formula, space group, system, functional, calculated E_gap [eV], measured
PbCs₂Cl₂I₂, #139, -, HSE06, 3.23, optical gap = 3.04 eV
Zn₆Ag₃Au₂, #12, "(100)-oriented surface, slab thickness = 18.7 Å", r2SCAN+SOC, 0.00, -
ZrTaSi, I4/mmm, -, HSE06, 0.00, -
Cs2PbSn2Te4, C2/m, "(010) surface, 8.8 Å film", HSE06, 1.51, -